Computed values

PBE predicts that CdZn2S3 (cadmium zinc sulfide) (P3m1, no. 156) (-1.2% equibiaxial strain in (0001)) has a lowest optical phonon frequency at Γ (imaginary shown as negative) of 45.75 cm-1, an orientationally averaged electronic relative permittivity εr,∞ of 6.090 and a directionally averaged long-wavelength refractive index of 2.468.
PBEsol predicts that HfZr5N6 (Pmmm) (+1.8% shear strain between [010] and [100]) has a ⟨dNN⟩ of 2.262 Å, a min. Zr–1NN distance of 2.268 Å and a longest Zr–X distance (X = first-shell neighbor) of 2.303 Å.
PBE gives Mn6IrPt intermetallic (P-6m2, no. 187) (+0.5% equibiaxial strain in (0001)) an average volume per atom of 11.9 A^3/atom.
PBEsol predicts that Ti3Co3Ge2Si (P-62m) (-3% biaxial strain in the (0001) plane) has a near-Fermi-level density of states (DOS, window half-width ≈ 0.2 eV) of 0.648 states/eV per atom, a maximum local spin moment of 0.000 Bohr magnetons and a direction-averaged in-plane stress σip (positive for tension) of -9.809 GPa.
PBE gives 27R-SiC (R3m, no. 160) (ε_[1-100] = -0.75%, uniaxial) an energy relative to the unstrained structure of 0.870 meV/atom and a uniaxial stress σ (positive in tension) of -3.486 GPa.
PBEsol predicts that anti-La2O3-type Mg3Sb2 has a lowest optical phonon frequency at Γ (imaginary shown as negative) of 75.12 cm-1.
PBE+rVV10L gives a sheet of FeGa2S4 (+1.5% biaxial strain in its plane) a net magnetic moment μ of 0.56 μB per atom.
HSE06 predicts that LiAuO (lithium gold oxide) (C2/c, no. 15) (at p = 2.5 GPa) has a calculated band gap Eg of 1.30 eV.
PET-OMat-S+D3(BJ) (machine-learned potential) gives Al2TeSe (R3m, no. 160) a formation energy from the elements of -0.43 eV/atom.
PBEsol gives α-quartz SiO2 (P3221) (-2% biaxial strain in the (0001) plane) an energy relative to the unstrained structure of 3.349 meV/atom and a direction-averaged in-plane stress σip (positive for tension) of -1.691 GPa.
PET-OMat-S (machine-learned potential) predicts that AuAg3Sn4 (C2/m) (remark: doubtful: it relaxed to a cell whose proportions differ from the given one's by over 8%) has a bulk modulus of 59 GPa.
r2SCAN0 gives KMgAs (potassium magnesium arsenide) (P4/nmm, no. 129) a calculated lowest direct bandgap of 3.069 eV.
PBEsol gives AgNiAu2 intermetallic (Pmm2, no. 25) (at p = 16 GPa) an average volume per atom of 14.2 A^3/atom.
PBEsol gives PdPtNi6 intermetallic (P4/mmm, no. 123) a net magnetic moment μ of 0.61 μB per atom.
PBE gives Ni (Fm-3m) a total density of states (TDOS) at EF of 1.721 states/eV per atom, an average Fermi velocity of 2.914 10⁵ m/s, a spin polarization ratio near the Fermi energy of -79.48 % and a maximum local spin moment of 0.687 Bohr magnetons. Experiment gives it an ordered moment of 0.62 μB (for Ni, neutron scattering).
LAK predicts that Nb2SeTe3 (P3m1) has a near-Fermi-level density of states (DOS, window half-width ≈ 0.2 eV) of 0.947 states/eV per atom.
PBEsol gives Ag2ClBr (P3m1, no. 156) a lowest optical phonon frequency at Γ (imaginary shown as negative) of 14.28 cm-1.
LDA predicts that SiC3 (P-4m2, no. 115) (+4.5% equibiaxial strain in (001)) has a lowest optical phonon frequency at Γ (imaginary shown as negative) of 469.6 cm-1, an orientationally averaged electronic relative permittivity εr,∞ of 7.108 and a directionally averaged long-wavelength refractive index of 2.666.
HSE06@PBE gives Sr3SnZr2O9 (strontium tin zirconium oxide) (Cmmm, no. 65) (at p = 12 GPa) a calculated band gap Eg of 5.96 eV.
PBE gives PdNi3Si6 (palladium nickel silicide) (R-3m, no. 166) an a of 3.727 Å and a cell parameter along the c axis of 34.12 Å.
PBE+D3(BJ) gives WPCl (P-6m2, no. 187) a formation energy from the elements of -0.01 eV/atom.
PBE gives Sn2Rb2Cl3I3 (Pmmm, no. 47) (at p = 2 GPa) an a of 5.379 Å, a b-axis length of 5.860 Å, a cell parameter along the c axis of 12.25 Å, a ρ_calc of 3.851 g cm⁻³, a ⟨dNN⟩ of 3.045 Å and a min. Rb–1NN distance of 3.872 Å.
PET-OMat-S (machine-learned potential) gives NiPtCu intermetallic (P3m1, no. 156) a bulk modulus of 192 GPa.
GFN1-xTB (tight binding) gives Al4PSbAs2 (I-4, no. 82) (+1.6% equibiaxial strain in (001)) an average volume per atom of 22.6 A^3/atom.
PBE+U predicts that ZnTiFeO4 (P4122) has an a of 6.185 Å and a cell parameter along the c axis of 8.386 Å.
HSE06@PBE gives K2SnF6 (Fm-3m) a calculated band gap Eg of 7.93 eV.
PBEsol predicts that ThRh2Si2 (thorium rhodium silicide) (I4/mmm, no. 139) (+1.2% equibiaxial strain in (100)) has a near-Fermi-level density of states (DOS, window half-width ≈ 0.2 eV) of 0.515 states/eV per atom, an energy relative to the unstrained structure of 4.276 meV/atom and a direction-averaged in-plane stress σip (positive for tension) of 3.371 GPa.
r2SCAN+rVV10 predicts that Cs2TaNbO6 (P4/mmm) has an electron band mass of 0.44 m₀.
HSE06@PBE gives cubic antiperovskite Na3OCl (+1% equibiaxial strain in (111)) a calculated lowest direct bandgap of 3.606 eV.
PBEsol predicts that Cr5P4I4 (P3m1) (+2% biaxial strain in the (0001) plane) has a strain along the (0001) plane normal of -1.491 %.
PBE predicts that ZrVMnOs intermetallic (F-43m, no. 216) has an average volume per atom of 14.9 A^3/atom.
PBE gives Sc3GaN4 (scandium gallium nitride) (R-3m, no. 166) a calculated lowest direct bandgap of 1.559 eV.